Calculated properties

V2Sn [I4/mmm, no. 139], (100) plane strained biaxially by -2% | GAM | volume per atom 15 Å^3/atom
BaAgBSe3 [C2/m, no. 12], at a pressure of 6 GPa | SG4 | volume per atom 21 Å^3/atom
TlSe-type InGaTe2 [I4/mcm], at 4 GPa | r2SCAN+rVV10 | volume per atom 27 Å^3/atom
BaLa2Au [P4mm] | WC | volume per atom 34 Å^3/atom
Li2TiO3 [Cmmm, no. 65] | WC | volume per atom 9 Å^3/atom; vs experiment: Li2TiO3 (C2/c): volume 8.86 Å³/atom (diffraction)
Ga4AlN5 [R3m, no. 160] | PET-MAD-S 1.6+D3(BJ) (machine-learned potential) | volume per atom 11 Å^3/atom
Rb2PdHg2Cl8 [C2/m] | r2SCAN+D3(BJ)-ATM | volume per atom 27 Å^3/atom; vs experiment: volume 27.85 Å³/atom (diffraction)
BBr3 [P6_3/m, no. 176], at a pressure of 3 GPa | rVV10 | volume per atom 25 Å^3/atom; vs experiment: BBr3 (P63/m) at ambient pressure: volume 30.65 Å³/atom (diffraction)
In3BN2SbP [Cm, no. 8] | PET-OMAD-S (machine-learned potential) | volume per atom 18 Å^3/atom
Zn4SnGeO8 [C2/m, no. 12] | r2SCAN meta-GGA | volume per atom 11 Å^3/atom
Al3B2N5 [R3m, no. 160] | DFT-LDA | volume per atom 9 Å^3/atom
In4GaNAs4 [I-4, no. 82] | r2SCAN meta-GGA | volume per atom 24 Å^3/atom
BaAl2Ge2 [I4/mmm, no. 139] | BEEF-vdW (remark: doubtful: it relaxed to a cell whose proportions differ from the given one's by over 8%) | volume per atom 24 Å^3/atom; vs experiment: volume 23.56 Å³/atom (diffraction)
InGa2BAs4 [R3m, no. 160], (0001) plane strained biaxially by -2.4% | HISS | volume per atom 21 Å^3/atom
GeO2 [Pnma] | HSE06 hybrid DFT | volume per atom 10 Å^3/atom; vs experiment: GeO2 (P42/mnm): volume 9.21 Å³/atom (diffraction)
Ga3AlAsP3 [Pmm2, no. 25] | DFT (PBEsol) | volume per atom 21 Å^3/atom